r2SCAN gives RbTlPdF3Br (space group Pm) (+2% biaxial strain in the (001) plane) an a-axis lattice constant of 6.528 Å, a b of 3.931 Å, a cell parameter along the c axis of 6.436 Å, a D$_{calc}$ of 5.515 g/cm3, a ⟨d$_{NN}$⟩ of 2.290 Å and a minimum first-shell distance around Rb of 2.819 Å.
r2SCAN predicts that Zn$_{3}$S$_{2}$Te (space group P3m1) ((0001)-plane biaxial strain: -0.5%) has an a-axis lattice constant of 3.965 Å, a cell parameter along the c axis of 9.800 Å, a D$_{calc}$ of 4.826 g/cm3, a ⟨d$_{NN}$⟩ of 2.374 Å, a minimum first-shell distance around Zn of 2.312 Å and a distance from zinc to the furthest atom in its first coordination sphere of 2.634 Å.
r2SCAN gives SnSi$_{7}$ (space group P$\bar{4}$m2) ((001)-plane biaxial strain: -1%) an a-axis lattice constant of 3.900 Å, a cell parameter along the c axis of 11.27 Å, a D$_{calc}$ of 3.053 g/cm3, a ⟨d$_{NN}$⟩ of 2.384 Å, a minimum first-shell distance around Sn of 2.536 Å and a distance from tin to the furthest atom in its first coordination sphere of 2.536 Å.
r2SCAN predicts that dolomite-type BaB$_{2}$SnO$_{6}$ ((0001)-plane biaxial strain: -0.5%) has an a-axis lattice constant of 5.015 Å, a cell parameter along the c axis of 17.75 Å, a D$_{calc}$ of 4.815 g/cm3, a ⟨d$_{NN}$⟩ of 1.576 Å, a minimum first-shell distance around Sn of 2.049 Å and a distance from tin to the furthest atom in its first coordination sphere of 2.049 Å.
r2SCAN predicts that orthorhombic BaSi$_{2}$ ((010)-plane biaxial strain: -1.6%) has an a-axis lattice constant of 8.904 Å, a b of 6.824 Å, a cell parameter along the c axis of 11.41 Å, a D$_{calc}$ of 3.707 g/cm3, a ⟨d$_{NN}$⟩ of 2.720 Å and a minimum first-shell distance around Si of 2.380 Å. In experiments on BaSi2 (Pnma), a = 8.92, b = 6.75, c = 11.57 Å (diffraction, on the paper's own axes). In experiments on unstrained BaSi2 (orthorhombic BaSi2 type, Pnma), the density is 3.68 g/cm³.
r2SCAN gives RbAg$_{3}$Te$_{2}$ (space group P$\bar{3}$m1) ((0001)-plane biaxial strain: +1.6%) an a-axis lattice constant of 6.010 Å, a cell parameter along the c axis of 7.061 Å, a D$_{calc}$ of 4.994 g/cm3, a ⟨d$_{NN}$⟩ of 2.861 Å, a minimum first-shell distance around Rb of 3.777 Å and a distance from rubidium to the furthest atom in its first coordination sphere of 3.777 Å.
r2SCAN predicts that VRh$_{3}$Ga$_{2}$ (space group P4/mmm) has an a-axis lattice constant of 2.855 Å, a cell parameter along the c axis of 9.931 Å, a D$_{calc}$ of 10.24 g/cm3 and a ⟨d$_{NN}$⟩ of 2.597 Å.
r2SCAN predicts that WInO$_{4}$ (space group P2$_{1}$/c) (-3.6% uniaxial deformation along [100]) has an a-axis lattice constant of 5.508 Å, a b of 4.867 Å, a cell parameter along the c axis of 5.646 Å, a D$_{calc}$ of 8.426 g/cm3, a ⟨d$_{NN}$⟩ of 1.964 Å and a minimum first-shell distance around O of 1.914 Å.